{"compound": "Cd2ZnS2Se", "space_group": "P3m1, trigonal", "method": "HSE06@PBE", "calculated smallest direct gap [eV]": 1.585}
{"compound": "sanmartinite (zinc tungstate)", "system": "+1% (001) biaxial strain", "method": "PBE", "calculated smallest direct gap [eV]": 2.886}
{"compound": "LiNbO3-type magnesium metasilicate", "system": "+1.2% (0001) biaxial strain", "method": "PBE", "calculated smallest direct gap [eV]": 4.870, "experiment": "unstrained MgSiO3 (enstatite, Pbca): band gap = 8.8 eV (300 K, normal-incidence specular reflectance)"}
{"compound": "Cs2O (cesium oxide)", "space_group": "R-3m, rhombohedral", "system": "+1.5% [1-100] uniaxial strain", "method": "HSE06@PBE", "calculated smallest direct gap [eV]": 2.316, "experiment": "unstrained Cs2O (R-3m): smallest direct gap = 2.2 eV (powder, 4.2 K, optical absorption)"}
{"compound": "wurtzite cadmium sulfide", "space_group": "P6_3mc, hexagonal", "system": "ε_biax = +1.5% in the (0001) plane, all other strains zero", "method": "r²SCAN", "calculated smallest direct gap [eV]": 1.465, "experiment": "unstrained CdS (greenockite, P63mc): band gap = 2.4 eV"}
{"compound": "ordered Sn0.5Ge0.5O2", "space_group": "I4_1md, tetragonal", "method": "PBE0", "calculated smallest direct gap [eV]": 3.595}
{"compound": "NaCl (sodium chloride)", "system": "same cell size and shape as NaBr", "method": "PBEsol", "calculated smallest direct gap [eV]": 4.440, "experiment": "unstrained NaCl (Fm-3m): band gap = 8.81 eV"}
{"compound": "KScHf2O6", "space_group": "Amm2, orthorhombic", "method": "PW91", "calculated smallest direct gap [eV]": 3.608}